{"formula": "disodium selenate", "sg": "Fddd", "xc": "r²SCAN+D3(BJ)-ATM", "average ε_∞": 2.391, "long-wavelength refractive index n_∞ averaged over polarisation directions": 1.546, "observed": "refractive index = 1.52 (powder, at 589 nm, middle principal value, grain immersion)"}
{"formula": "AlN", "sg": "F-43m", "xc": "DFT-PBEsol", "average ε_∞": 4.606, "observed": "electronic permittivity = 4.2 (zinc blende)"}
{"formula": "sulvanite copper tantalum sulfide", "xc": "DFT-PBE", "average ε_∞": 5.963, "long-wavelength refractive index n_∞ averaged over polarisation directions": 2.442, "refractive index difference n_e − n_o": 0.000, "observed": "Cu3TaS4 (P-43m): refractive index = 2.45 (film, at 477 nm, optical interference fringes)"}
{"formula": "PbSb2O6", "sg": "P-31m", "xc": "DFT-PBE", "average ε_∞": 4.441, "long-wavelength refractive index n_∞ averaged over polarisation directions": 2.107, "observed": "refractive index = 2.092 (at 589 nm, in the basal plane, immersion in Cargille liquids)"}
{"formula": "thallium gallium ditelluride", "sg": "I4/mcm", "xc": "DFT-PBE", "remark": "doubtful", "average ε_∞": 13.26, "long-wavelength refractive index n_∞ averaged over polarisation directions": 3.641}
{"formula": "GeSc2TiO6", "sg": "R3", "xc": "DFT (LDA)", "average ε_∞": 7.149}
{"formula": "La2O6ScY", "sg": "Pm", "xc": "DFT-PBE", "average ε_∞": 4.126, "long-wavelength refractive index n_∞ averaged over polarisation directions": 2.031}
{"formula": "H2NaO2Rb", "sg": "Pm", "xc": "DFT-PBE", "average ε_∞": 2.201, "long-wavelength refractive index n_∞ averaged over polarisation directions": 1.484}
{"formula": "CdMg3S3Se3Zn2", "sg": "Cm", "xc": "DFT-PBE", "average ε_∞": 5.392, "long-wavelength refractive index n_∞ averaged over polarisation directions": 2.322}
{"formula": "O4SnTi", "sg": "Pmn21", "xc": "DFT-PBE", "average ε_∞": 5.974}
{"formula": "BaO9Sn2Sr2Ti", "sg": "P-3m1", "xc": "DFT-PBE", "average ε_∞": 4.872, "long-wavelength refractive index n_∞ averaged over polarisation directions": 2.207, "refractive index difference n_e − n_o": -0.008}
{"formula": "Al2As3B3GaN3", "sg": "P-62m", "xc": "PBE+D3(BJ)", "remark": "doubtful", "average ε_∞": 12.40, "long-wavelength refractive index n_∞ averaged over polarisation directions": 3.522}